Simulation summary

## HfTi<sub>2</sub>S<sub>2</sub>Se<sub>4</sub> (P3m1), using the HfSn<sub>2</sub>S<sub>2</sub>Se<sub>4</sub> cell parameters
rVV10 results
remark: without LO-TO splitting
highest Γ-point phonon frequency: 278 cm⁻¹

## FeNi3Al4 (P4/mmm), -1.2% biaxial strain in the (100) plane
PET-OMAD-S (machine-learned potential) results
remark: without LO-TO splitting
highest Γ-point phonon frequency: 404 cm⁻¹

## SrO<sub>2</sub> (Cmcm)
r²SCAN results
remark: without LO-TO splitting
highest Γ-point phonon frequency: 888 cm⁻¹
measured: SrO2 (I4/mmm): highest zone-centre phonon 865 cm⁻¹ (powder, Raman)

## LaFeO3 (Imma)
PET-OMat-S (machine-learned potential) results
remark: without LO-TO splitting
highest Γ-point phonon frequency: 661 cm⁻¹
measured: LaFeO3 (Pnma): highest zone-centre phonon 642 cm⁻¹ (at 80 K, by Raman scattering, on a powder)

## BaAl<sub>2</sub>Se<sub>2</sub>Te<sub>2</sub> (Cccm), uniaxial strain ∥ [100]: -1%
r²SCAN results
remark: without LO-TO splitting
highest Γ-point phonon frequency: 406 cm⁻¹

## Ta<sub>2</sub>Cu (I4/mmm)
r²SCAN results
remark: without LO-TO splitting
highest Γ-point phonon frequency: 205 cm⁻¹

## Fr<sub>2</sub>AsCl<sub>5</sub> (I4mm), (001) biaxial strain, ε = -0.75%
r²SCAN results
remark: without LO-TO splitting
highest Γ-point phonon frequency: 364 cm⁻¹

## AgBS<sub>2</sub> (C2/m)
HSE06 results
remark: without LO-TO splitting
highest Γ-point phonon frequency: 939 cm⁻¹